{"formula": "Os-Al compound OsAl", "sg": "Pm3̄m, cubic", "xc": "RPBE on r²SCAN geometries", "formation energy [eV/atom]": -0.36, "observed": "formation enthalpy -77 kJ/mol (powder, direct synthesis calorimetry)"}